compound	space group	functional	calculated Eg [eV]	expt.
CdSnO3 (cadmium metastannate)	R32, no. 155	HSE06@PBE	2.03	CdSnO3 (Pnma): band gap = 3.0 eV (powder)